DFT results

MACE-MPA-0 (machine-learned potential) predicts that monoclinic GaScO₃ (space group No. 8) has a cell volume per atom of 12 A^3/atom.
In experiments on SnS (Pnma), the volume is 24.19 Å³/atom (diffraction). rev-vdW-DF2 gives TlI-type tin monosulfide a cell volume per atom of 24 A^3/atom.